## ordered BiTeCl0.5I0.5 (space group P3m1, #156)
PBE+D3(BJ) results
atomic volume: 34.8 Å³/atom

## BiNbLi2O6 (space group R-3, #148), +1.5% biaxial strain parallel to (0001)
DFT-PBE results
atomic volume: 11.8 Å³/atom

## rock-salt LiBr (space group Fm-3m)
DFT-r2SCAN results
atomic volume: 20.7 Å³/atom
expt.: volume = 20.81 Å³/atom (diffraction)

## ordered Mg0.25Cd0.75Te (space group Cm, #8)
DFT (LDA) results
atomic volume: 33.5 Å³/atom

## PtCo10Fe3 (space group P3m1, #156)
EAM (force field) results
atomic volume: 11.4 Å³/atom

## stannite ZnCu2GeSe4, +1% biaxial strain parallel to (001)
DFT-PBEsol results
atomic volume: 21.6 Å³/atom
expt.: unstrained ZnCu2GeSe4 (I-42m): volume = 21.73 Å³/atom (diffraction)

## CaLiP (space group P-62m, #189)
DFT-PBEsol results
atomic volume: 18.8 Å³/atom

## AlGaInN3 (space group Cm, #8), +2.4% biaxial strain parallel to (010)
DFT-PBE results
atomic volume: 13.2 Å³/atom